Simulation summary

Fe3Mn5 (I4/mmm, no. 139) was studied in PBEsol (remark: doubtful), where its cell parameter a equals 4.857 Å, its c equals 6.881 Å, its volumetric mass density equals 9.046 g/cc and its ⟨d_NN⟩ equals 2.429 Å. Within r2SCAN, Al2PBi (R-3m, no. 166) is found to have a minimum optical phonon frequency ω_min at the Γ point (imaginary modes negative) of 87.52 cm-1. Al4As3Bi (P3m1, no. 156) was studied in PBE+D3, where its theoretical bandgap energy equals 0.00 eV. rhombohedral perovskite AlBiO3 was studied in rSCAN, where its theoretical E_g (direct) equals 3.439 eV. γ-TeO2 (P212121, no. 19) ((001) plane strained biaxially by +1.5%, remaining dimensions unchanged) was studied in MACE-MPA-0 (machine-learned potential), where its strain-induced change in total energy equals 1.371 meV/atom and its mean in-plane normal stress in the tension-positive convention equals 0.829 GPa. Mg2Ni2Nb2O9 (P-3c1) was studied in r2SCAN, where its maximum site-projected spin moment equals 1.670 μB. Ca2ZrTiO6 (P4/mmm) was studied in PBEsol (remark: without LO-TO splitting), where its highest Γ-point phonon frequency equals 858 cm-1. ZrTa2C3 (P-3m1) (+1.2% biaxial strain in the (0001) plane) was studied in AM05, where its near-Fermi-level density of states (DOS, window half-width ≈ 0.4 eV) equals 0.285 states/eV per atom. Within PBE+D3(BJ), W4S5Se3 (Cm) (Cm order with 55% unlike pairs) is found to have a formation energy per atom of -0.80 eV atom⁻¹. Cu2ZnZrS4 (I-4) was studied in revPBE, where its atomic volume equals 21.2 Å³ per atom. ScInNP (P3m1, no. 156) was studied in PET-OMat-S (machine-learned potential), where its Hill shear modulus equals 29.45 GPa, its Hill-averaged Young's modulus equals 79.44 GPa, its elastic stiffness constant C11 equals 138.5 GPa, its elastic stiffness constant C12 equals 71.51 GPa, its elastic stiffness constant C13 equals 59.85 GPa and its elastic stiffness constant C33 equals 130.2 GPa. CrWN2 (Pmm2) was studied in PBE (remark: doubtful), where its near-Fermi-level density of states (DOS, window half-width ≈ 0.2 eV) equals 0.647 states/eV per atom and its average electron speed at the Fermi level equals 3.245 10⁵ m/s. Ti4Si3Ge (P2/m) (-1.5% uniaxial strain along [100]) was studied in PBE, where its atomic volume equals 15.0 Å³ per atom. Co3Pt4Fe (P-4m2, no. 115) (ε_biax = +0.75% in the (001) plane) was studied in EAM (force field), where its atomic volume equals 12.9 Å³ per atom. bcc Sb was studied in PBE+D3(BJ), where its near-Fermi-level density of states (DOS, window half-width ≈ 0.2 eV) equals 0.601 states/eV per atom. Within PBEsol, SnLi2O2 (P-3m1, no. 164) is found to have a volumetric mass density of 4.781 g/cc, a ⟨d_NN⟩ of 2.097 Å, a cell parameter a of 3.353 Å, a c of 5.873 Å and an average nearest-neighbor distance at the 6-coordinate Sn site of 2.548 Å. Within PBEsol, a nanosheet of PtSnS2Se2 (uniaxially strained in-plane by +1%, normal to a shortest lattice vector) (remark: doubtful) is found to have a CBM depth below vacuum of 4.57 eV. Sn2Ni3Mn3 (P4mm, no. 99) was studied in PBEsol, where its formation energy per atom equals -0.04 eV atom⁻¹. Within SevenNet-l3i5 (machine-learned potential), MoSn2 (P6222) (+0.8% biaxial strain in the (0001) plane) (remark: doubtful: it relaxed to a cell whose proportions differ from the given one's by over 8%) is found to have a minimum optical phonon frequency ω_min at the Γ point (imaginary modes negative) of -94.21 cm-1. In2YLaO6 (P3m1, no. 156) was studied in MACE-MPA-0 (machine-learned potential), where its elastic stiffness constant C11 equals 160.2 GPa, its elastic stiffness constant C12 equals 175.2 GPa, its elastic stiffness constant C13 equals 90.27 GPa, its elastic stiffness constant C33 equals 150.4 GPa and its elastic stiffness constant C44 equals 46.16 GPa. PdRb2F6 (Fm-3m, no. 225) (ε_biax = -1% in the (001) plane) was studied in SevenNet-l3i5 (machine-learned potential), where its atomic volume equals 18.5 Å³ per atom. When unstrained PdRb2F6 (Fm-3m) is measured, the volume is 17.48 Å³/atom (diffraction). Within LDA, Nb4Te3 (R-3m, no. 166) is found to have a formation energy per atom of 0.05 eV atom⁻¹. InAlN2 (Cm, no. 8) ((001) plane strained biaxially by +1.5%, remaining dimensions unchanged) was studied in PBEsol (remark: doubtful), where its static relative permittivity equals 11.4. Within LDA, CuAu-ordered GaInP2 (P-4m2, no. 115) (ε_biax = +1% in the (001) plane) is found to have a theoretical bandgap energy of 0.90 eV. In experiments on unstrained Ga0.5In0.5P (alloy, F-43m), the band gap is 1.85 eV (direct). Au3In2 (P-3m1) was studied in PBE+D3, where its near-Fermi-level density of states (DOS, window half-width ≈ 0.2 eV) equals 0.293 states/eV per atom. Within PET-OMat-S (machine-learned potential), CaF2-type CoSi2 is found to have a bulk modulus B_0 of 178 GPa. When CoSi2 (Fm-3m) is measured, the bulk modulus is 158 GPa (298 K, 660 Å film on Si(100), from fitted C11 and C12, Brillouin scattering). Within MACE-MPA-0 (machine-learned potential), ZnHgSSe (P3m1, no. 156) is found to have a minimum optical phonon frequency ω_min at the Γ point (imaginary modes negative) of 37.43 cm-1. CuSbTe2 (R3m) (at 2 GPa) was studied in PBE, where its cell parameter a equals 4.323 Å, its c equals 22.94 Å, its volumetric mass density equals 5.912 g/cc, its ⟨d_NN⟩ equals 2.664 Å, its minimum distance from Cu to its nearest neighbors equals 2.513 Å and its longest Cu–neighbour distance in the first coordination sphere equals 2.645 Å. CsBe2BO3F2 (R32) was studied in GW (G₀W₀@PBE), where its theoretical bandgap energy equals 8.70 eV. Measurements on it find an optical gap of 8.23 eV (UV absorption edge). Al3P2As (I-4m2, no. 119) was studied in PET-OMat-S (machine-learned potential), where its bulk modulus B_0 equals 77 GPa. Within PBE, Sn4SiGe3 (P3m1, no. 156) ([0001]–[11-20] shear strain: +3.6%) is found to have a theoretical bandgap energy of 0.00 eV. Within HSE06@PBE, a nanosheet of PtZrS2Se2 (remark: doubtful) is found to have a CBM depth below vacuum of 4.62 eV.